PET-MAD-S 1.6 (machine-learned potential) gives BaTlSiH [P3m1, #156] a volume of 24 Å³ per atom. DFT-LDA gives Y2In2Ga3AlN8 [Pm] a volume of 14 Å³ per atom. GGA-PBEsol predicts that TiGeO4 [Imm2] has a volume of 16 Å³ per atom. GGA-PBEsol gives Zr<sub>3</sub>WCo<sub>2</sub>Si<sub>3</sub> [Amm2, #38] a volume of 15 Å³ per atom. GFN1-xTB (tight binding) predicts that ordered Al<sub>0.5</sub>Ga<sub>0.5</sub>As [Cm, #8] has a volume of 23 Å³ per atom. MACE-MPA-0 (machine-learned potential) predicts that ZnTe [P6<sub>4</sub>22, #181] has a volume of 27 Å³ per atom. Measurements on ZnTe (F-43m) find a volume of 28.22 Å³/atom (diffraction). GGA-PBE predicts that Ti<sub>3</sub>Be [Immm, #71] has a volume of 15 Å³ per atom. MEAM (force field) gives B20 AlPt [P2<sub>1</sub>3, #198] a volume of 15 Å³ per atom. PET-OMAD-S (machine-learned potential) predicts that ordered CdS<sub>0.5</sub>Se<sub>0.5</sub> [R-3m, #166] has a volume of 21 Å³ per atom. GGA-PBE gives ordered Mg<sub>0.5</sub>Cd<sub>0.25</sub>Zn<sub>0.25</sub>O [R3m, #160] a volume of 11 Å³ per atom. GGA-PBE predicts that Bi<sub>2</sub>Cl<sub>5</sub>F [I4/mmm, #139] has a volume of 37 Å³ per atom. GGA-PBE predicts that Al<sub>5</sub>BP<sub>6</sub> [P31m, #157] has a volume of 19 Å³ per atom. AM05 predicts that SnPbSe<sub>2</sub> [P4/mmm, #123] has a volume of 28 Å³ per atom. PET-OMAD-S (machine-learned potential) predicts that YGe<sub>3</sub> [Cmcm, #63] has a volume of 20 Å³ per atom. DFT-LDA predicts that SnPtSe<sub>4</sub> [P2/m, #10] has a volume of 22 Å³ per atom. GGA-PBE predicts that MoFeP [Pnma, #62] has a volume of 12 Å³ per atom. GGA-PBEsol predicts that ZrTiNbN3 [P3m1] has a volume of 11 Å³ per atom. r2SCAN+D4 predicts that ZB InP has a volume of 25 Å³ per atom. When it is measured, the volume is 25.41 Å³/atom (diffraction). GGA-PBE predicts that LiCo<sub>6</sub>P<sub>4</sub> [P-6m2, #187] has a volume of 11 Å³ per atom. GGA-PBE gives MgTe [F-43m] a volume of 34 Å³ per atom. In experiments on MgTe (P63mc), the volume is 33.00 Å³/atom (diffraction). DFT-LDA predicts that ordered Hf<sub>2</sub>ZrAl<sub>0.25</sub>Ga<sub>0.75</sub> [Fmm2, #42] has a volume of 19 Å³ per atom. PET-OMat-S (machine-learned potential) gives HfGeSn<sub>4</sub>N<sub>8</sub> [Pm, #6] a volume of 16 Å³ per atom. r2SCAN+D3(BJ) gives TaWMo<sub>2</sub>S<sub>8</sub> [Cm, #8] a volume of 18 Å³ per atom. GGA-PBE predicts that CuNi<sub>3</sub> [Pm-3m, #221] has a volume of 11 Å³ per atom.